Simulation summary

Crystal; Functional; Remark; Result; lab value
B20 ruthenium monosilicide; PBEsol; -; theoretical energy band gap 0.22 eV; band gap 0.26 eV (electrical transport)
cubic silver oxide; PBEsol; doubtful; C12 87.28 GPa; -